DFT results

PBEsol gives AsInS in P21/m a shear modulus (VRH average) of 24.73 GPa, a Young's modulus (Voigt–Reuss–Hill average) of 65.50 GPa, a ν_VRH of 0.324, an aggregate compressional wave velocity V_P of 4.064 km/s, a transverse wave speed c_T in a polycrystalline solid of 2.072 km/s and a Debye characteristic temperature from elastic data of 249.3 K.
When Pt3Te4 (R-3m) is measured, the volume is 23.21 Å³/atom (diffraction). r²SCAN+rVV10 predicts that mitrofanovite Pt3Te4 has an average volume per atom of 23.5 A^3/atom.
revTPSS gives InScN2 in I-42d a calculated lowest direct band-gap energy E_dir of 2.175 eV.
PET-OMat-S (machine-learned potential) gives IrMgPbSc in F-43m an E_form of -0.28 eV atom⁻¹.
r2SCAN gives Na2BiInTe4 in P2/m (remark: without LO-TO splitting) a top zone-centre optical mode of 156 cm^-1.
evGW0@r²SCAN predicts that BaCdCl2H2O2 in P3m1 has a calculated lowest direct band-gap energy E_dir of 5.320 eV.
PBEsol predicts that Be4O3Te in P-43m has an average volume per atom of 10.3 A^3/atom.
r2SCAN gives C2Ge2Mn3V in P3m1 a net spin moment of 0.79 Bohr magnetons per atom.